{"formula": "MgHg₂STeSe", "sg": "No. 1", "xc": "HISS", "polycrystalline shear modulus in the Voigt-Reuss-Hill approximation [GPa]": 17.67, "modulus of elasticity (Hill average) [GPa]": 47.60, "polycrystalline Poisson's ratio ν (Hill average)": 0.347, "longitudinal wave speed cL in a polycrystal [km/s]": 3.421, "transverse elastic wave velocity in the polycrystal [km/s]": 1.657, "Debye temperature (elastic) [K]": 181.4}
{"formula": "Hg₂SSe", "sg": "No. 160", "xc": "B3LYP", "remark": "doubtful: the run may have ended in a false, metastable or unconverged electronic or spin state", "computed electronic band gap [eV]": 0.5}
{"formula": "Mg₅Y₆Bi", "sg": "No. 71", "xc": "MS-B86bl", "DOS near EF (about ±0.4 eV) [states/eV per atom]": 0.770}
{"formula": "PdSe2", "sg": "P21/c", "case": "Te substituting for Se, 3.12% Te", "experiment": "undoped PdSe2 (layered pentagonal, Pbca): band gap 0.49 eV (300 K, photoconductor spectral response)", "xc": "revTPSS", "computed largest eigenvalue gap in the neighborhood of the Fermi level [eV]": 0.301, "computed HOMO-LUMO gap [eV]": 0.301}
{"formula": "W3MoS7Te", "sg": "P3m1", "case": "Se substituting for Te, 1 in 4", "xc": "mBEEF", "computed largest eigenvalue gap in the neighborhood of the Fermi level [eV]": 0.496, "computed HOMO-LUMO gap [eV]": 0.496}
{"formula": "ScInZnSe₃(1 1 0)", "sg": "No. 63", "case": "t_film = 3.7 Å", "xc": "DFT (r2SCAN)", "IP [eV]": 5.1}
{"formula": "TaAu₅(0 1 0)", "sg": "No. 38", "case": "t_film = 8.4 Å", "xc": "hybrid DFT (HSE06)", "remark": "doubtful: the cells may differ in a second way, such as a distortion that only some of them made, so their differences needn't come from the stated change", "vacuum work function [eV]": 4.8}
{"formula": "MgSc₂Au₂(1 0 0)", "sg": "No. 127", "case": "t_film = 11.5 Å", "xc": "DFT (r2SCAN)", "remark": "doubtful: the cells may differ in a second way, such as a distortion that only some of them made, so their differences needn't come from the stated change", "DOS near EF (about ±0.2 eV) [states/eV per atom]": 0.704}
{"formula": "TiVO₄", "sg": "No. 12", "xc": "hybrid DFT (HSE06)", "computed electronic band gap [eV]": 2.7}
{"formula": "Sc₂RuZn₄", "sg": "No. 129", "xc": "DFT (r2SCAN)", "volume [Å3/atom]": 16}
{"formula": "NbFe₄Pt₅", "sg": "No. 123", "xc": "MACE-MPA-0 (machine-learned potential)", "frequency of the lowest Γ-point optical mode (negative values denote imaginary frequencies) [1/cm]": 45.60}
{"formula": "Sc5Co2Ag", "sg": "Fmmm", "case": "Cd substituting for Ag, 1 in 4", "xc": "vdW-DF3-opt1", "substitution energy [eV]": 0.2}
{"formula": "PdAg₁₅", "sg": "No. 187", "case": "neutral native Ag interstitial, 32-atom supercell", "xc": "DFT (LDA)", "DOS near EF (about ±0.4 eV) [states/eV per atom]": 0.288}
{"formula": "LaAgCu", "case": "(110)-oriented film, ≈8-Å-thick layer, indices in the ordered crystal's lattice basis", "xc": "DFT (r2SCAN)", "vacuum work function [eV]": 2.4}
{"formula": "CrNi₅", "sg": "No. 189", "xc": "DFT (r2SCAN)", "remark": "doubtful; without LO-TO splitting", "highest Γ-point phonon frequency [1/cm]": 291}
{"formula": "SnSi₂Ge₃", "sg": "No. 115", "case": "neutral Si-site vacancy (site 2 of 2), 24-atom cell, μi = μi(pure element)", "xc": "DFT (PBEsol)", "defect formation energy [eV]": 1.4}
{"formula": "Nb₃MoRu₂(1 1 0)", "sg": "No. 123", "case": "t_film = 6.7 Å", "xc": "DFT (r2SCAN)", "mean distance to the closest neighbouring atom [Å]": 2.677, "slab thickness between the outermost nuclei [Å]": 4.565, "shortest nearest-neighbor distance [Å]": 2.573}
{"formula": "TiNiAl₂", "sg": "No. 156", "xc": "r2SCAN+rVV10", "DOS near EF (about ±0.4 eV) [states/eV per atom]": 0.615}
{"formula": "Hg₃ZnTe₄(1 0 0)", "sg": "No. 121", "case": "t_film = 12.8 Å", "xc": "hybrid DFT (HSE06)", "remark": "doubtful: it includes the strain energy of another functional's geometry", "surface energy γ [J/m²]": 0.4}
{"formula": "PuPd2Si2", "sg": "I4/mmm", "xc": "DFT (r2SCAN)", "remark": "not the ground state", "DOS near EF (about ±0.2 eV) [states/eV per atom]": 1.053, "near-EF spin polarization [%]": 45.44, "largest atomic spin magnetic moment [Bohr magnetons]": 4.991}
{"formula": "Mn₈Os₂SiGe", "sg": "No. 12", "xc": "hybrid DFT (HSE06)", "net magnetic moment μ [Bohr magnetons per atom]": 2.5}
{"formula": "B8 AlAs", "case": "Al-site Mn, 1 in every 18 substituted", "xc": "DFT (PBEsol)", "substitution energy [eV]": 0.5}
{"formula": "IrP₂(0 1 0)", "sg": "No. 14", "case": "t_film = 11.6 Å", "xc": "HISS", "EA [eV]": 5.0}
{"formula": "CaHgAs", "sg": "No. 12", "xc": "DFT (PBEsol)", "volume [Å3/atom]": 25}
{"formula": "Ag₂AlAsS₄", "sg": "No. 1", "case": "neutral He interstitial, 32-atom cell, μi = μi(pure element)", "xc": "hybrid DFT (HSE06)", "remark": "doubtful: it includes the strain energy of another functional's geometry", "defect formation energy [eV]": 0.6}
{"formula": "Hf₂Pt₂GaBi", "sg": "No. 122", "xc": "r2SCAN+D3(BJ)-ATM", "formation enthalpy [eV per atom]": -0.9}
{"formula": "Pd₃Ni₃Ge₂Si", "sg": "No. 157", "case": "neutral N interstitial, 27-atom cell, μi = μi(pure element)", "xc": "PET-OMat-S (machine-learned potential)", "defect formation energy [eV]": 2.9}
{"formula": "1T-HfTe₂", "xc": "mBEEF", "DOS near EF (about ±0.4 eV) [states/eV per atom]": 0.214}
{"formula": "AgAl₅", "sg": "No. 123", "case": "Al-site Ga (site 1 of 3), 1 in every 20 substituted", "xc": "AM05", "remark": "doubtful: it includes the strain energy of another functional's geometry", "substitution energy [eV]": 0.0}
{"formula": "Ti₂MoPd", "sg": "No. 123", "case": "Mo-site Re, 1 in every 8 substituted", "xc": "hybrid DFT (HSE06)", "substitution energy [eV]": -1.0}
{"formula": "VMn₂Co(1 1 0)", "sg": "No. 225", "case": "t_film = 4.0 Å", "xc": "DFT (PBEsol)", "remark": "doubtful", "near-EF spin polarization [%]": -17.06, "largest atomic spin magnetic moment [Bohr magnetons]": 2.634}
{"formula": "Mg2Pd3Cu3", "sg": "Pmmm", "case": "Zn substituting for Cu (next to 4 Cu, 4 Mg and 4 Pd), 1 in 12", "xc": "hybrid DFT (HSE06)", "remark": "doubtful: it includes the strain energy of another functional's geometry", "substitution energy [eV]": -0.3}